Simulation summary

[LDA (VWN)] zinc-blende boron arsenide, +3% (001) biaxial strain, out-of-plane dimension fixed: hole conductivity effective mass (directional harmonic mean) = 0.218 m_e
[PBE] BeHgS2 (space group R3m, rhombohedral): hole conductivity effective mass (directional harmonic mean) = 0.373 m_e
[PBEsol] CdMg2N2 (space group P-3m1, trigonal) (remark: doubtful): hole conductivity effective mass (directional harmonic mean) = 1.307 m_e
[PBE] MgZnO2 (space group P4/mmm): hole conductivity effective mass (directional harmonic mean) = 0.803 m_e
[PBEsol] O3-NaCoO2 (space group R-3m): hole conductivity effective mass (directional harmonic mean) = 4.268 m_e
[PBEsol] perovskite potassium tantalate, at 5 GPa (remark: doubtful): hole conductivity effective mass (directional harmonic mean) = 1.423 m_e
[PBEsol] wurtzite zinc oxide (space group P63mc, hexagonal), -1.5% isotropic strain within the (0001) plane: hole conductivity effective mass (directional harmonic mean) = 0.409 m_e, G_VRH = 38.11 GPa, Hill-averaged Young's modulus = 105.7 GPa, stiffness matrix element C11 = 204.8 GPa, stiffness matrix element C12 = 132.3 GPa; vs measured: unstrained ZnO (P63mc): shear modulus = 44.2 GPa, Young's modulus = 123.6 GPa (single crystal, 298 K), C11 = 209.7 GPa (single crystal, 300 K); unstrained ZnO (wurtzite, P63mc): hole mass = 0.59 m_e (single value); unstrained ZnO (zincite, P63mc): C12 = 121.1 GPa (single crystal, 298 K)
[optB88-vdW] NaNCO (space group R3m), +2% biaxial strain in the (0001) plane, other dimensions held: hole conductivity effective mass (directional harmonic mean) = 2.505 m_e
[GLLB-SC] bromellite (beryllium oxide): hole conductivity effective mass (directional harmonic mean) = 1.169 m_e
[GLLB-SC] tetragonal lithium indium oxide, +2% isotropic strain within the (001) plane (remark: doubtful): hole conductivity effective mass (directional harmonic mean) = 1.375 m_e
[LDA] hexagonal lanthanum oxysulfide, +3% isotropic strain within the (0001) plane: hole conductivity effective mass (directional harmonic mean) = 1.699 m_e
[LDA] B1 potassium chloride, at 2 GPa: hole conductivity effective mass (directional harmonic mean) = 1.242 m_e
[PBEsol] GeSiO4 (space group I-4) (remark: doubtful): hole conductivity effective mass (directional harmonic mean) = 5.117 m_e
[r2SCAN] GaAl2PAs2 (space group I-4m2, tetragonal): hole conductivity effective mass (directional harmonic mean) = 0.252 m_e
[GLLB-SC] Sr2PBr (space group R-3m, rhombohedral): hole conductivity effective mass (directional harmonic mean) = 0.966 m_e
[LAK] wurtzite aluminum nitride, -1% isotropic strain within the (0001) plane: hole conductivity effective mass (directional harmonic mean) = 0.722 m_e, strain-induced change in total energy = 3.648 meV/atom, average of the two in-plane principal stresses (tension taken as positive) = -5.227 GPa